crystal & space group & theory & remark & result & experiment \\
\hline
hexagonal Cr4CN3 & P-6m2, No. 187 & r2SCAN & the magnetic order is undecided & highest magnetic moment on any atom 1.29 Bohr magnetons; magnetisation μ0M 0.03 T; magnitude of the spin polarization at the Fermi level 16 %; energy change from FM to the most stable non-FM ordering -4 meV per magnetic atom & - \\
trigonal Fe-Pd-Be compound FePd2Be15 & P3m1, No. 156 & PBEsol & - & highest magnetic moment on any atom 0.60 Bohr magnetons; magnetisation μ0M 0.05 T; magnitude of the spin polarization at the Fermi level 39 %; energy change from FM to the most stable non-FM ordering 6 meV per magnetic atom & - \\
hexagonal Ni-Pt compound Ni3Pt & P6_3/mmc, No. 194 & OFR2 & - & highest magnetic moment on any atom 0.74 Bohr magnetons; magnetisation μ0M 0.62 T; magnitude of the spin polarization at the Fermi level 81 %; energy change from FM to the most stable non-FM ordering 29 meV per magnetic atom & Ni0.75Pt0.25 (alloy): saturation moment per atom = 0.44 μB \\
tetragonal Cr-Ni compound CrNi & P4/mmm, No. 123 & r2SCAN & - & highest magnetic moment on any atom 2.60 Bohr magnetons; magnetisation μ0M 0.09 T; magnitude of the spin polarization at the Fermi level 9 % & - \\
AlTiO3 & R32 & r2SCAN & - & highest magnetic moment on any atom 0.66 Bohr magnetons; magnetisation μ0M 0.25 T; energy change from FM to the most stable non-FM ordering 34 meV per magnetic atom & - \\
monoclinic NiMgP2O7 & Cc, No. 9 & r2SCAN+U & the magnetic order is undecided & highest magnetic moment on any atom 1.72 Bohr magnetons; magnetisation μ0M 0.20 T; energy change from FM to the most stable non-FM ordering -1 meV per magnetic atom & - \\
hexagonal Pa-Au-Sn compound PaAu2Sn & P6_3/mmc, No. 194 & r2SCAN & - & highest magnetic moment on any atom 0.89 Bohr magnetons; magnetisation μ0M 0.00 T; magnitude of the spin polarization at the Fermi level 0.00 %; energy change from FM to the most stable non-FM ordering -39 meV per magnetic atom & - \\
monoclinic CrAlP2O2N4 & Cm, No. 8 & r2SCAN & - & highest magnetic moment on any atom 2.37 Bohr magnetons; magnetisation μ0M 0.00 T; energy change from FM to the most stable non-FM ordering -116 meV per magnetic atom & - \\
orthorhombic thallium gadolinium titanium oxide TlGdTi2O6 & Pmn2_1, No. 31 & r2SCAN & the magnetic order is undecided & highest magnetic moment on any atom 6.89 Bohr magnetons; magnetisation μ0M 0.68 T; energy change from FM to the most stable non-FM ordering 0.0 meV per magnetic atom & - \\
rhombohedral NiF3 & R-3c, No. 167 & r2SCAN & - & highest magnetic moment on any atom 0.93 Bohr magnetons; magnetisation μ0M 0.27 T; magnitude of the spin polarization at the Fermi level 100 %; energy change from FM to the most stable non-FM ordering 40 meV per magnetic atom & - \\
LaBe2C2 & P4/mbm & r2SCAN & the magnetic order is undecided & highest magnetic moment on any atom 0.11 Bohr magnetons; magnetisation μ0M 0.08 T; magnitude of the spin polarization at the Fermi level 5 %; energy change from FM to the most stable non-FM ordering 1.4 meV per magnetic atom & - \\
HfF3 & Pm-3m & r2SCAN+rVV10 & - & highest magnetic moment on any atom 0.35 Bohr magnetons; magnetisation μ0M 0.15 T; magnitude of the spin polarization at the Fermi level 88 %; energy change from FM to the most stable non-FM ordering 28 meV per magnetic atom & - \\
orthorhombic radium chromium vanadium oxide RaCr2VO6 & Cmc2_1, No. 36 & r2SCAN+U & - & highest magnetic moment on any atom 2.39 Bohr magnetons; magnetisation μ0M 0.00 T; energy change from FM to the most stable non-FM ordering -20 meV per magnetic atom & - \\
monoclinic cesium manganese gallium fluoride CsMnGaF7 & C2, No. 5 & r2SCAN+U & the magnetic order is undecided & highest magnetic moment on any atom 3.30 Bohr magnetons; magnetisation μ0M 0.31 T; energy change from FM to the most stable non-FM ordering 0.0 meV per magnetic atom & - \\
D019 Co3Pt & P63/mmc & r2SCAN & - & highest magnetic moment on any atom 2.04 Bohr magnetons; magnetisation μ0M 1.47 T; magnitude of the spin polarization at the Fermi level 43 %; energy change from FM to the most stable non-FM ordering 98 meV per magnetic atom & saturation magnetisation = 1.382 T (hexagonal) \\
monoclinic nickel aluminum oxide Ni5Al6O14 & P2/m, No. 10 & r2SCAN & - & highest magnetic moment on any atom 1.57 Bohr magnetons; magnetisation μ0M 0.00 T; energy change from FM to the most stable non-FM ordering -154 meV per magnetic atom & - \\
orthorhombic molybdenum chromium aluminum boride MoCrAlB2 & Cmcm, No. 63 & r2SCAN & - & highest magnetic moment on any atom 1.46 Bohr magnetons; magnetisation μ0M 0.00 T; magnitude of the spin polarization at the Fermi level 0.00 %; energy change from FM to the most stable non-FM ordering -77.9 meV per magnetic atom & - \\
cubic molybdenum manganese gallium nitride Mo3Mn2GaN & Fd-3m, No. 227 & revTPSS & the magnetic order is undecided & highest magnetic moment on any atom 1.70 Bohr magnetons; magnetisation μ0M 0.46 T; magnitude of the spin polarization at the Fermi level 20 % & - \\
double perovskite CoSr2TeO6 & - & r2SCAN+U & - & highest magnetic moment on any atom 2.61 Bohr magnetons; magnetisation μ0M 0.00 T; energy change from FM to the most stable non-FM ordering -13 meV per magnetic atom & ordered moment = 2.25 μB (for Co, 4 K, neutron powder diffraction) \\
Sc3Co4Ag & Im-3m & r2SCAN & - & highest magnetic moment on any atom 1.43 Bohr magnetons; magnetisation μ0M 0.00 T; magnitude of the spin polarization at the Fermi level 0.00 %; energy change from FM to the most stable non-FM ordering -4 meV per magnetic atom & - \\
orthorhombic calcium lanthanum iron oxide CaLaFeO4 & Cmc2_1, No. 36 & r2SCAN+U & - & highest magnetic moment on any atom 3.87 Bohr magnetons; magnetisation μ0M 0.00 T; energy change from FM to the most stable non-FM ordering -213 meV per magnetic atom & - \\
rhombohedral nickel palladium oxide NiPdO3 & R-3, No. 148 & r2SCAN & - & highest magnetic moment on any atom 1.55 Bohr magnetons; magnetisation μ0M 0.00 T; energy change from FM to the most stable non-FM ordering -15 meV per magnetic atom & - \\
Fe3CoSi4 & P21 & r2SCAN & the magnetic order is undecided & highest magnetic moment on any atom 0.62 Bohr magnetons; magnetisation μ0M 0.14 T; magnitude of the spin polarization at the Fermi level 5 %; energy change from FM to the most stable non-FM ordering 0.0 meV per magnetic atom & - \\
monoclinic titanium oxide Ti3O5 & C2/m, No. 12 & r2SCAN+U & - & highest magnetic moment on any atom 0.59 Bohr magnetons; magnetisation μ0M 0.00 T; energy change from FM to the most stable non-FM ordering -65 meV per magnetic atom & - \\
Sc2TcH6 & Fm-3m & r2SCAN & the magnetic order is undecided & highest magnetic moment on any atom 0.19 Bohr magnetons; magnetisation μ0M 0.10 T; magnitude of the spin polarization at the Fermi level 47 %; energy change from FM to the most stable non-FM ordering 1.8 meV per magnetic atom & - \\
trigonal Ti-Nb-Al compound Ti2Nb3Al & P-3m1, No. 164 & r2SCAN & the magnetic order is undecided & highest magnetic moment on any atom 0.18 Bohr magnetons; magnetisation μ0M 0.00 T; magnitude of the spin polarization at the Fermi level 0.00 %; energy change from FM to the most stable non-FM ordering 0.0 meV per magnetic atom & - \\
Be15Cr2O18 & P-31m & r2SCAN+U & the magnetic order is undecided & highest magnetic moment on any atom 2.49 Bohr magnetons; magnetisation μ0M 0.00 T; energy change from FM to the most stable non-FM ordering -137 meV per magnetic atom & - \\
triclinic NbCuO3F & P-1, No. 2 & r2SCAN+U & - & highest magnetic moment on any atom 0.73 Bohr magnetons; magnetisation μ0M 0.00 T; energy change from FM to the most stable non-FM ordering -2 meV per magnetic atom & - \\
orthorhombic manganese vanadium oxide MnV5O12 & Amm2, No. 38 & r2SCANh & - & highest magnetic moment on any atom 2.67 Bohr magnetons; magnetisation μ0M 0.54 T; energy change from FM to the most stable non-FM ordering 5 meV per magnetic atom & - \\
rhombohedral nickel manganese oxide Ni4MnO5 & R-3m, No. 166 & r2SCAN+U & - & highest magnetic moment on any atom 4.18 Bohr magnetons; magnetisation μ0M 0.00 T; energy change from FM to the most stable non-FM ordering -105 meV per magnetic atom & - \\
monoclinic V2AlBaLiSi3O12 & P2_1, No. 4 & r2SCAN+U & - & highest magnetic moment on any atom 1.49 Bohr magnetons; magnetisation μ0M 0.00 T; energy change from FM to the most stable non-FM ordering -1 meV per magnetic atom & - \\
monoclinic manganese platinum oxide MnPtO4 & P2/m, No. 10 & r2SCAN+U & the magnetic order is undecided & highest magnetic moment on any atom 2.76 Bohr magnetons; magnetisation μ0M 0.60 T; magnitude of the spin polarization at the Fermi level 33 %; energy change from FM to the most stable non-FM ordering 1 meV per magnetic atom & - \\